Calculated properties

α-GeSe (Pnma) by HSEsol → calculated largest energy gap near the Fermi level 1.353 eV, calculated energy of the lowest unoccupied state relative to the highest occupied state 1.353 eV; vs expt.: band gap 1.2 eV (optical)
Fe-Co compound Fe2Co3, slab model of the (0001) surface, t_film ≈ 8 Å, surface ∥ parent {111}_cubic, outermost Co → Pd by WC → calculated band gap 0.00 eV